Simulation summary

Compound; Space group; Case; Theory; Calculated direct band gap [eV]; experiment
Tl2InGaSe4; I-42m; -; GW (G₀W₀@PBE); 1.364; -
TiO2(B); C2/m; +3.6% uniaxial strain along [010], other dimensions held; PBEsol; 2.752; unstrained TiO2 (anatase, I41/amd): smallest direct gap = 3.5 eV
TlGeI3; R3m; uniaxial strain ε = +1.6% along [0001]; HSE06@PBE; 1.404; -
wurtzite CdS; P63mc; -; r2SCAN; 1.401; band gap = 2.42 eV (wurtzite, at Γ)
AuSe2NbO7; Cmcm; -; vdW-DF-cx; 0.566; -
MgZnO2; P4/mmm; +1% uniaxial strain along [100]; PBE; 3.122; MgZnO2 (alloy, P63mc): band gap = 4.5 eV (film)
K6Si2O7; P21/c; biaxial ε∥ = +3%, (100) plane; r2SCAN; 4.082; -
InGaPAs; I212121; uniaxial strain ε = -1% along [010]; PBEsol; 0.352; -